DFT results

## La12Zn3Al intermetallic (space group #123)
hybrid DFT (HSE06) results
theoretical band gap: 0.0 eV

## KNiSO4 (space group #12)
PBE+U results
volume per atom: 15 Å³ per atom

## Ti2ZrRuN4 (space group P-6m2), at 9 GPa
OFR2 results
electronic density of states near the Fermi level (within about 0.2 eV): 0.682 states/eV per atom

## C22H12N2O2S (space group #2)
TM results
remark: doubtful
effective mass of electrons: 5.47 m_e

## CsAcTe2 (cesium actinium telluride) (space group #194)
hybrid DFT (HSE06) results
cell length a: 4.889 Å
c-axis lattice parameter: 17.90 Å
D_calc: 5.512 g/cm^3
mean distance to the closest neighbouring atom: 3.485 Å

## Cu2Sc2Se2TeS (space group #1)
PET-OMAD-S (machine-learned potential) results
B0: 67 GPa

## SnGeSe4, 2D slab
DFT (PBEsol) results
CBM depth below vacuum: 5.5 eV

## C6H2F4O2 (space group #14), +3% equibiaxial strain in (010), other strain components zero
rVV10 results
strain energy per atom: 2.966 meV per atom
half-trace of the in-plane stress tensor (compression negative): 1.363 GPa

## Ta4CrMn3 intermetallic (space group #123)
PET-OMat-S (machine-learned potential) results
C44: 78.62 GPa
Poisson's ratio νH in the Hill approximation: 0.308
polycrystalline longitudinal sound velocity: 5.153 km s⁻¹
aggregate shear-wave velocity VS: 2.713 km s⁻¹
θD from elastic constants: 370.5 K

## Rb2CaMgSb2 (space group P-4m2)
DFT (r2SCAN) results
effective mass of electrons: 0.19 m_e

## wurtzite CdTe (space group #186), under biaxial strain of +1.6% in the (10-10) plane
DFT (LDA) results
hole conductivity effective mass (directional harmonic mean): 0.144 m_e
strain energy per atom: 3.315 meV per atom
half-trace of the in-plane stress tensor (compression negative): 1.075 GPa
measured: unstrained CdTe (F-43m): hole mass 0.72 mₑ (of the heavy hole)

## ScIn3S6 (scandium indium sulfide) (space group #155), ordering with R32 symmetry, 38% of pairs unlike
revTPSS results
remark: doubtful: it includes the strain energy of another functional's geometry
formation enthalpy: -0.9 eV atom⁻¹

## Na2SrSe2 (sodium strontium selenide) (space group #164)
LDA (VWN) results
effective mass of electrons: 0.21 m_e

## KAgMnCl6 (potassium silver manganese chloride) (space group #149)
MACE-MPA-0 (machine-learned potential) results
remark: without LO-TO splitting
highest phonon wavenumber at q = 0 (without LO–TO splitting): 289 cm-1

## PtTa2S4Se2 (space group C2/m), at 1.5 GPa
r2SCAN+D3(BJ) results
volume per atom: 20 Å³ per atom

## Zr4HfSiN2 (space group #187), in the Ti4HfSiN2 lattice
DFT (r2SCAN) results
theoretical band gap: 0.0 eV